Task: estimate the r2SCAN meta-GGA result for NaTaN2 in R-3m, no. 166 (+4.5% biaxial strain in the (0001) plane, other dimensions held).
Answer: strain-induced change in total energy 72.61 meV atom⁻¹ and average of the two in-plane principal stresses (tension taken as positive) 19.79 GPa

Task: estimate the PET-OMAD-S (machine-learned potential) result for CdZnTe2 in P3m1 (+3% biaxial strain in the (0001) plane) (remark: without LO-TO splitting).
Answer: highest-frequency Γ mode without LO–TO splitting 170 cm-1

Task: estimate the PBE+D3 result for In2GaP3 in Imm2, no. 44 (-0.75% uniaxial strain along [100]).
Answer: V/N 24.0 Å³/atom

Q: What does PET-OMat-S (machine-learned potential) give for HfSiCSn in P3m1, no. 156 (remark: doubtful: the cell's symmetry or starting geometry may have kept it from a lower structure)?
A: The V/N is 18.9 Å³/atom.

Task: estimate the DFT (PBEsol) result for LiGaS2 in P3m1 (remark: doubtful).
Answer: calculated bandgap energy 0.54 eV
Experimentally, LiGaS2 (Pna21) has an optical gap of 4.02 eV (at 80 K, from a Tauc plot of absorption, on a single crystal).

Task: estimate the PBE+D3(BJ) result for W2Se3Te in Imm2, no. 44.
Answer: lattice parameter a 3.333 Å, unit-cell edge length b 26.32 Å, cell parameter along the c axis 5.760 Å, D_calc 9.623 g/cm^3, mean nearest-neighbour (NN) spacing 2.567 Å and shortest Se–neighbor distance in the first coordination shell 2.534 Å

Task: estimate the DFT (PBEsol) result for Ni2MnGa in Fm-3m.
Answer: lattice parameter a 5.726 Å, D_calc 8.562 g/cm^3 and mean nearest-neighbour (NN) spacing 2.480 Å
Measurements on it find a = 5.796 Å (L21, polycrystal, 298 K, X-ray diffraction) and a density of 8.13 g/cm³ (L21, 293 K, X-ray density from cell 5.827 A, X-ray diffraction).

Q: What does DFT (PBEsol) give for CaTiCo10 in P6/mmm, no. 191 (-4.5% biaxial strain in the (0001) plane) (remark: doubtful)?
A: The electronic density of states near the Fermi level (within about 0.4 eV) is 1.358 states/eV per atom, the DOS spin polarization near EF is -59.15 % and the maximum local spin moment is 1.529 μ_B.

Q: What does EAM (force field) give for Co3Ag in Pmmm, no. 47 (-3% biaxial strain in the (001) plane)?
A: The V/N is 12.6 Å³/atom.

Q: What does PET-MAD-S 1.6 (machine-learned potential) give for AgAl3 in P-6m2, no. 187?
A: The lowest Γ-point phonon frequency excluding acoustic modes (imaginary reported as negative) is 80.40 cm-1.

Q: What does DFT (PBE) give for Ti3CoCGe2 in Fd-3m, no. 227?
A: The magnetization M is 0.00 Bohr magnetons per atom.

Q: What does DFT (PBE) give for RuMnGa2 in P4/mmm, no. 123 (at 6 GPa)?
A: The V/N is 13.3 Å³/atom.

Q: What does r2SCAN meta-GGA give for InB2N3 in Cmc2_1, no. 36 (-0.75% biaxial strain in the (100) plane)?
A: The V/N is 8.2 Å³/atom.

Q: What does DFT (PBEsol) give for Sc6GaN7 in Immm, no. 71 (-0.5% biaxial strain in the (100) plane)?
A: The strain-induced change in total energy is 0.920 meV atom⁻¹ and the average of the two in-plane principal stresses (tension taken as positive) is -2.457 GPa.

Task: estimate the MACE-MPA-0 (machine-learned potential) result for PtNiCu2Al4 in Pmmm, no. 47 (+2% biaxial strain in the (001) plane) (remark: doubtful: it relaxed to a cell whose proportions differ from the given one's by over 8%).
Answer: strain-induced change in total energy 4.495 meV atom⁻¹ and average of the two in-plane principal stresses (tension taken as positive) 2.797 GPa

Task: estimate the HSE06@PBE result for CdSnO2 in P4mm, no. 99 (remark: doubtful: the step to a band edge, which was taken from another method's bands, may not hold here).
Answer: calculated bandgap energy 1.13 eV